Simulation summary

Crystal, Space group, System, Functional, Remark, Result, lab value
Ba2 Ca1 Cd1 Sr1, P4/mmm, -, r²SCAN, -, formation energy -0.01 eV/atom, -
In4GaP3Sb2, R3m, "+1.6% biaxial strain in the (11-20) plane, other dimensions held", PET-OMAD-S (machine-learned potential), -, "energy relative to the unstrained cell 5.381 meV/atom; mean in-plane stress, positive in tension 1.877 GPa", -
bismuth telluride (Bi2Te3), Pnma, -, HSE06+D3(BJ), -, volume 31.8 Å³/atom, Bi2Te3 (R-3m): volume 33.87 Å³/atom (diffraction)
Ge4Te4SSe3, Cm, -, rVV10, -, density 5.338 g/cm³; mean distance to the nearest neighbour 2.651 Å; lattice constant a 15.87 Å; lattice constant b 7.984 Å; lattice constant c 5.292 Å; β of the conventional cell 96.86 °, -
Al1 Ru1 Ta1, I4mm, -, HSE06, doubtful: it includes the strain energy of another functional's geometry, formation energy -0.60 eV/atom, -
Cu1 Si1 Sn2 Sr1, I4mm, -, r²SCAN, -, lowest optical phonon at the zone centre (negative if imaginary) 86.25 cm⁻¹, -
Au3Cu, Pm-3m, +3.6% shear strain between [110] and [001], MS2, -, energy relative to the unstrained cell 1.936 meV/atom; shear stress 1.657 GPa, -
As4 Ba3 Mg2, C2/m, under 4.5 GPa, r²SCAN, -, volume 27.3 Å³/atom, -
Be3 Cd1 S7 Zn3, R3m, -, r²SCAN, -, electron effective mass 0.38 m_e, -
Hf1 S1 Se5 V2, P3m1, -, PBEsol, doubtful: it includes the strain energy of another functional's geometry, formation energy -0.93 eV/atom, -
Cu2 Hf1 S4 Zn1, I-42m, -0.8% biaxial strain parallel to (001), mBJ, -, calculated band gap 1.66 eV, -
V5Al, Cmmm, -, r2SCAN+D3(BJ)-ATM, -, density of states within about 0.2 eV of the Fermi level 0.887 states/eV per atom, -